First-principles data

compound; symmetry; lab value; functional; V/N [Å³/atom]
CsSbF₆; Fm3̄m; CsSbF6 (R-3): volume = 18.62 Å³/atom (diffraction); PET-MAD-S 1.6 (machine-learned potential); 29